Compound & System & measured & Method & Average volume per atom [Å³ per atom] \\
\hline
cubic Ag3PO4 & +1.5% (001) biaxial strain & unstrained Ag3PO4 (P-43n): volume = 13.68 Å³/atom (diffraction) & r2SCAN meta-GGA & 14 \\